DFT results

## InGaBi2 (R3m), +1.6% biaxial strain in the (0001) plane
LAK results
volume: 39.3 Å³/atom

## W3Cu (P2/m)
PBE results
volume: 15.3 Å³/atom

## CdHgS2 (P-4m2), -1% uniaxial strain along [110]
PBEsol results
volume: 25.1 Å³/atom

## Ir2Cu (I4/mcm)
SevenNet-0 (machine-learned potential) results
volume: 14.2 Å³/atom

## Bi3Ta2N3O4 (I-4m2)
MACE-MPA-0 (machine-learned potential) results
volume: 14.0 Å³/atom

## GeSiC2 (P3m1)
PBEsol results
volume: 11.2 Å³/atom

## Cd4TeSe2S (P-42m)
PW91 results
volume: 30.6 Å³/atom

## BaSb2O6 (barium metaantimonate) (P-31m)
CHGNet 0.3.0 (machine-learned potential) results
volume: 16.2 Å³/atom
measured: volume = 15.59 Å³/atom (294 K, diffraction)

## NbWS2Se2 (P3m1)
LDA results
volume: 18.9 Å³/atom

## SrCaO2 (P-6m2)
LDA results
volume: 14.5 Å³/atom

## Zn2PH (P-6m2)
PET-MAD-S 1.6 (machine-learned potential) results
volume: 16.0 Å³/atom

## CoIr2Si6 (P-3m1)
SevenNet-l3i5 (machine-learned potential) results
volume: 14.6 Å³/atom

## MgZnTe2 (P3m1), +0.8% biaxial strain in the (0001) plane
PBE+D3(BJ) results
volume: 30.8 Å³/atom

## ZrTiSe4 (P-4m2)
PBE results
volume: 22.9 Å³/atom
measured: ZrTiSe4 (P2/m): volume = 23.13 Å³/atom (diffraction)

## TiNbO4 (I-4m2)
vdW-DF results
volume: 12.9 Å³/atom

## WS3 (tungsten trisulphide) (P4/mbm)
PBEsol results
volume: 31.5 Å³/atom

## CoPt2RuSi4 (Pm), at 6 GPa
MACE-MPA-0 (machine-learned potential) results
volume: 13.7 Å³/atom

## Li2TaNbO6 (R-3)
CHGNet 0.3.0 (machine-learned potential) results
volume: 11.1 Å³/atom

## GaInN2 (P-4m2), at 1.5 GPa
r²SCAN results
volume: 13.3 Å³/atom

## FeGa4 (Im-3m)
PBEsol results
remark: doubtful
volume: 16.6 Å³/atom

## TiSn3O8 (Cmmm)
rigid-ion Morse (force field) results
volume: 11.6 Å³/atom

## Co4GeSi3 (P21), at 7.5 GPa
r²SCAN results
volume: 10.6 Å³/atom

## simple cubic arsenic
revPBE results
volume: 20.9 Å³/atom
measured: As (R-3m): volume = 21.52 Å³/atom (299 K, diffraction)

## ZnTe (zinc telluride) (P63mc), +0.5% uniaxial strain along [0001]
PBEsol results
volume: 27.8 Å³/atom
measured: unstrained ZnTe (F-43m): volume = 28.22 Å³/atom (diffraction)